At the DFT-HSE06 level, Zr₅Co (P4/mmm, #123) (+3% shear strain between [100] and [001]) shows a min. optical phonon freq. at Γ (imag. as negative) of 64.41 1/cm. According to DFT-PBEsol, Ti2ZrZn3 (P4/mmm) has a min. optical phonon freq. at Γ (imag. as negative) of 115.9 1/cm. According to SevenNet-l3i5+D3(BJ) (machine-learned potential), HgGaAlTe₂SSe (P1, #1) has an atomic volume of 28.0 Å³/atom. At the PET-OMat-S+D3(BJ) (machine-learned potential) level, Sb₂O₃ (P2₁/c, #14) (-2.4% biaxial strain in the (010) plane) shows a total energy per atom referenced to zero strain of 6.426 meV per atom and a mean in-plane stress σ∥ (positive = tensile) of -2.687 GPa. At the DFT-r2SCAN level, Zn₅S₃SeTe (R3m, #160) shows an a-axis length of 3.955 Å, a unit-cell parameter c of 48.47 Å, a volumetric mass density of 4.778 g/cm³, an average distance from each atom to its closest neighbor of 2.379 Å, a shortest Se–neighbor distance in the first coordination shell of 2.438 Å and a maximum distance from Se to its first-shell neighbors of 2.456 Å. At the TM level, Ti₂VZn (P4/mmm, #123) (remark: doubtful: it includes the strain energy of another functional's geometry) shows an E_f of -0.08 eV/atom. According to DFT (LDA), Ag₂CaGeCl₆ (R3, #146) has an atomic volume of 23.1 Å³/atom. According to DFT-PBEsol, SrN₂ (I4/mmm, #139) has an incompressibility of 79 GPa. In experiments on it, the bulk modulus is 78 GPa (298 K, synchrotron powder XRD in a diamond-anvil cell). At the PET-OMat-S (machine-learned potential) level, Tl₄PI (R-3m, #166) (on the lattice of Cs4PI) (remark: without LO-TO splitting) shows a highest-frequency Γ mode without LO–TO splitting of 186 1/cm. According to PBEsol on HSE06 bands + spin-orbit coupling, GeSi₃ (P3m1, #156) (remark: doubtful) has a μh,ab (300 K) of 4470 cm²/(V s), a μh along c at 300 K of 1941 cm²/(V s), an average hole drift mobility in the plane of strain at 300 K of 4470 cm²/(V s) and a hole mobility μh normal to the plane of strain at 300 K of 1941 cm²/(V s). According to rev-vdW-DF2, BaSr3I4Br4 (Pm) has a directional harmonic mean hole mass ⟨1/mh*⟩⁻¹ of 0.869 m₀. At the DFT-r2SCAN level, AlN (F-43m, #216) (+0.75% uniaxial strain along [111]) shows a min. optical phonon freq. at Γ (imag. as negative) of 658.2 1/cm, a directionally averaged lattice thermal conductivity κL at 300 K of 298.1 W m-1 K-1, a κph(300 K) perpendicular to the c axis of 300.1 W m-1 K-1, a κL along the c axis at 300 K of 294.1 W m-1 K-1 and an average lattice thermal conductivity of the isotopically pure crystal at 300 K of 298.6 W m-1 K-1. Experiment gives unstrained AlN (P63mc) a thermal conductivity of 170 W/(m K) (packaging ceramic) and a thermal conductivity of 285 W/(m K) (300 K). Experiment gives unstrained AlN (hexagonal, P63mc) a thermal conductivity of 285 W/(m K). According to DFT-HSE06, AlCoRuNi (Pmmm) has a magnetic moment per atom of 0.89 μ_B/atom. At the DFT-r2SCAN level, ZrW₃O₈ (P1, #1) shows an atomic volume of 10.6 Å³/atom. At the PBE0 level, Bi2TlO4F (C2/m) shows a calculated bandgap of 3.33 eV. At the r2SCAN+rVV10 level, LaCo₂GeP (I4mm, #107) shows a magnetic moment per atom of 0.34 μ_B/atom. According to DFT-PBEsol, Ag₂GeSiS₄ (Fmm2, #42) has a directional harmonic mean hole mass ⟨1/mh*⟩⁻¹ of 0.648 m₀, a G_Hill of 16.00 GPa, an aggregate Young's modulus Y (VRH) of 43.78 GPa, a ν (Hill average) of 0.368 and a longitudinal sound velocity vl (polycrystalline) of 4.152 km s⁻¹. According to rigid-ion Morse (force field), Sn₃GeO₈ (P-4m2, #115) (+2% biaxial strain in the (110) plane, other dimensions held) has a total energy per atom referenced to zero strain of 11.64 meV per atom and a mean in-plane stress σ∥ (positive = tensile) of 7.168 GPa. At the HLE16 level, Cs₂KInCl₄ (P2/m, #10) (remark: doubtful) shows a directional harmonic mean hole mass ⟨1/mh*⟩⁻¹ of 2.548 m₀. According to optB88-vdW, AgCu₈ (I4/mmm, #139) (remark: doubtful: it includes the strain energy of another functional's geometry) has an E_f of 0.04 eV/atom. According to DFT-PBEsol, BaMgSbH (P3m1, #156) has a low-frequency dielectric constant of 15.7. At the DFT-HSE06 level, HfO2 (P42/nmc) (+1% uniaxial strain along [110]) shows a calculated bandgap of 6.29 eV. Experimentally, unstrained HfO2 (monoclinic, P21/c) has a band gap of 5.7 eV. According to DFT-PBEsol, Pd₃In (Pm-3m, #221) (-1.6% uniaxial strain along [110]) has a min. optical phonon freq. at Γ (imag. as negative) of 122.4 1/cm. At the MACE-MPA-0 (machine-learned potential) level, Be2Cd2STe3 (P-4m2) shows an incompressibility of 50 GPa. According to DFT-PBEsol, Hf₃TiGa₄Sb₄ (I4mm, #107) has an incompressibility of 100 GPa. At the DFT-HSE06 level, GaAlAsBi (R3m) shows a mean density of states in a window of roughly ±0.2 eV centred on EF of 0.029 states/eV per atom. According to DFT-r2SCAN, Hf₂PdCu (P4/mmm, #123) has an a-axis length of 3.280 Å, a unit-cell parameter c of 6.461 Å, a volumetric mass density of 12.59 g/cm³ and an average distance from each atom to its closest neighbor of 2.813 Å. At the DFT-PBEsol level, La₂CuPtAu₂Ge₄ (C222, #21) shows an atomic volume of 19.4 Å³/atom. According to CHGNet 0.3.0 (machine-learned potential), AuAg₂ (C2/m, #12) (-2.25% biaxial strain in the (001) plane, other dimensions held) has a total energy per atom referenced to zero strain of 11.59 meV per atom and a mean in-plane stress σ∥ (positive = tensile) of -5.256 GPa. According to DFT-HSE06, Rb₂BaCd₂O₄ (C2/m, #12) (remark: doubtful: it includes the strain energy of another functional's geometry) has an E_f of -1.42 eV/atom. At the DFT-PBEsol level, HfZr₂TiN₄ (Pmmm, #47) shows an a-axis length of 3.164 Å, a length of lattice vector b of 4.469 Å, a unit-cell parameter c of 6.314 Å, a volumetric mass density of 8.645 g/cm³ and an average distance from each atom to its closest neighbor of 2.217 Å. According to SevenNet-l3i5 (machine-learned potential), TaW₂Ru (C2/m, #12) has an atomic volume of 16.1 Å³/atom.